DFT results

1. HfCoNiSi₃ [R3m]: DFT (PBEsol) DOS near E_F (about ±0.4 eV) 0.392 states/eV per atom
2. Nb₈AsP₇ [Amm2], S on the P site (site 4 of 5), substituted fraction x = 1/14: r2SCAN+rVV10 DOS near E_F (about ±0.4 eV) 0.267 states/eV per atom
3. Fe₃Ge [Fm3̄m]: rMS-RPBEl DOS near E_F (about ±0.4 eV) 0.826 states/eV per atom, spin polarization around the Fermi energy -20.51 %, maximum local spin moment 2.508 μB; vs measured: Fe3Ge (Pm-3m): ordered moment 2.2 μB (for Fe, by magnetisation measurements)
4. Sb₃Se₂ [R3̄m], S on the Se site, substituted fraction x = 1/14: r2SCAN-L DOS near E_F (about ±0.4 eV) 0.515 states/eV per atom
5. Ba₂TiTaO₆ [Fm3̄m], neutral Ti vacancy, supercell of 40 atoms: DFT (PBEsol) DOS near E_F (about ±0.4 eV) 0.009 states/eV per atom
6. Ba6NO3F2 [C2/m], neutral Ba vacancy (site 2 of 2), 36-atom cell: hybrid DFT (HSE06) DOS near E_F (about ±0.4 eV) 0.132 states/eV per atom
7. Ti₂Pd₂Ni₂InAl [P4̄m2], neutral Pd vacancy, supercell of 32 atoms: hybrid DFT (HSE06) DOS near E_F (about ±0.4 eV) 0.547 states/eV per atom
8. MgRuIrSn [F4̄3m]: vdW-DF-cx DOS near E_F (about ±0.4 eV) 0.482 states/eV per atom